Within PET-OMat-S+D3(BJ) (machine-learned potential), Al3As2Sb in I-4m2, #119 is found to have an average volume per atom of 25 Å^3/atom.
Within PET-OMat-S (machine-learned potential), YSc2AlN4 in R-3m, #166 (+0.8% biaxial strain parallel to (10-10)) is found to have an average volume per atom of 12 Å^3/atom.
In the lab, unstrained Cu (Fm-3m) shows a volume of 11.81 Å³/atom (diffraction). Within GFN1-xTB (tight binding), Cu in Fm-3m (-1% uniaxial strain along [001]) is found to have an average volume per atom of 14 Å^3/atom.
HfPtSe3Te in P3m1, #156 was studied in rVV10, where its average volume per atom equals 26 Å^3/atom.
AsNbO4 in Cmc21, #36 was studied in B3LYP, where its average volume per atom equals 14 Å^3/atom.
Within r2SCAN meta-GGA, CuHg2GaTeS3 in P1, #1 is found to have an average volume per atom of 24 Å^3/atom.
Within PET-MAD-S 1.6 (machine-learned potential), BaInSiF in P4/nmm, #129 is found to have an average volume per atom of 24 Å^3/atom.
Within Stillinger-Weber (force field), CdZnSe2 in P63mc, #186 is found to have an average volume per atom of 25 Å^3/atom.